We ran RPBE on C15 ZrV2 in Fd-3m and found that its spin moment of V is 0.00 μB.
When triclinic BaPd(IO3)4 in P1 is calculated with HSE06 hybrid DFT, the lattice constant a is 5.960 Å, the lattice constant b is 7.447 Å, the lattice constant c is 8.149 Å, the cell angle α is 105.20 degrees, the cell angle β is 95.15 degrees and the cell angle γ is 112.59 degrees.
We ran r2SCAN meta-GGA on rock-salt lutetium nitride and found that its lattice constant a is 4.737 Å. Measurements on it find a = 4.76 Å (powder).
When YAG (YAG) (r2SCAN-D4 optimized structure) is calculated with r2SCAN meta-GGA, the electronic permittivity is 3.40. As measured, it has an electronic permittivity of 3.5 (garnet).
We ran DFT-LDA on InTe in Fm-3m and found that its TO phonon at Γ is 92.9 cm⁻¹.
We ran AM05 on ZnBr2 in I41/acd and found that its calculated least direct gap is 3.55 eV.
We ran SCAN on orthorhombic LaRh in Cmcm and found that its lattice constant a is 3.970 Å, its lattice constant b is 11.445 Å and its lattice constant c is 4.121 Å.
We ran HSE06+D3 on Nb2AlC MAX phase in P63/mmc and found that its lattice constant a is 3.058 Å and its lattice constant c is 13.664 Å. In experiments on it, a = 3.103, c = 13.83 Å.
When rock-salt TiN in Fm-3m is calculated with LAK, the TO phonon at Γ is 523 cm⁻¹.
When Tl4Ta2S11 in P-1 is calculated with PBE0, the lattice constant a is 8.230 Å, the lattice constant b is 9.189 Å, the lattice constant c is 13.364 Å, the cell angle α is 72.06 degrees, the cell angle β is 88.87 degrees and the cell angle γ is 84.41 degrees.
We ran vdW-DF3-opt2 on Cs3Cu2I5 in Pnma and found that its lattice constant a is 10.057 Å, its lattice constant b is 11.536 Å and its lattice constant c is 14.108 Å. As measured, it has a = 10.147, b = 11.675, c = 14.386 Å (diffraction, on the paper's own axes).
We ran r²SCAN0 on MnGeO3 in Pbca (remark: in its own antiferromagnetic order) and found that its magnetic moment is 0.00 μB/atom.
We ran RPA on FeB-type HfSi in Pnma (on the r2SCAN structure) and found that its formation energy is -0.74 eV/atom. In the lab, it shows a formation enthalpy of -142 kJ/mol, or -0.737 eV/atom (298 K).
We ran LAK on Ti2AlN MAX phase and found that its longitudinal speed of sound is 8.98 km/s, its transverse speed of sound is 5.57 km/s and its Debye temperature is 772 K. Experiment gives Ti2AlN (P63/mmc) a longitudinal speed of sound of 8.7 km/s (polycrystal, ultrasonic pulse echo), a transverse speed of sound of 5328 m/s (211 MAX phase) and a Debye temperature of 730 K (polycrystal, from elastic constants, ultrasonic pulse echo).
When Ir3Ge7-type molybdenum antimonide is calculated with DFT-LDA, the longitudinal speed of sound is 4.85 km/s, the transverse speed of sound is 2.61 km/s and the Debye temperature is 313 K. As measured, it has a Debye temperature of 283 K (polycrystal, calorimetric, relaxation calorimetry).
When CdCl2-type nickel iodide in R-3m is calculated with revPBE (remark: it relaxed far from the starting structure), the static dielectric constant is 6.2. In experiments on NiI2 (R-3m), the static permittivity is 8 (in the basal plane, infrared reflectivity).
When monoclinic hexaindium heptasulfide (In6S7) in P21/m is calculated with r²SCAN0, the calculated least direct gap is 1.66 eV. When it is measured, the band gap is 0.75 eV (intrinsic dark conductivity).
When half-Heusler titanium cobalt antimonide in F-43m is calculated with B3LYP, the calculated band gap is 1.85 eV.
We ran rev-vdW-DF2 on orthorhombic RbY(TeO3)2 in Pnma and found that its lattice constant a is 13.633 Å, its lattice constant b is 6.118 Å and its lattice constant c is 8.467 Å. In the lab, it shows a = 13.728, b = 6.041, c = 8.632 Å (298 K, diffraction, on the paper's own axes).
When HfMo2 in Fd-3m is calculated with r²SCANh, the formation energy is -0.17 eV/atom. In the lab, HfMo2 (Fd-3m) shows a formation enthalpy of -19.2 kJ/mol (powder, high-temperature direct synthesis calorimetry).
When matlockite-type strontium fluorochloride is calculated with rVV10, the isotropic shear modulus is 26.5 GPa, the isotropic Young's modulus is 68.6 GPa, the isotropic Poisson's ratio is 0.293, the elastic constant C11 is 92.2 GPa, the elastic constant C12 is 30.5 GPa and the elastic constant C13 is 43.1 GPa. Measurements on it find a C11 of 93.8 GPa (ultrasonic and Brillouin scattering) and a C12 of 29.6 GPa (ultrasonic and Brillouin scattering).
When monoclinic Sb5O7I in P21/c (structure relaxed with r2SCAN+rVV10) is calculated with G0W0 and the Bethe-Salpeter equation, for the lowest exciton, which may be dark or indirect, the calculated optical gap is 3.91 eV. As measured, it has an optical gap of 3.3 eV (2MC, single crystal, 298 K, optical absorption edge).
When orthorhombic TlHgCl3 in Pnma is calculated with rVV10, the formation energy is -0.94 eV/atom.
We ran LC-ωPBE on HgCl2 in Pnma (on the r2SCAN+rVV10 structure) and found that its calculated band gap is 9.64 eV. As measured, it has a band gap of 4.4 eV.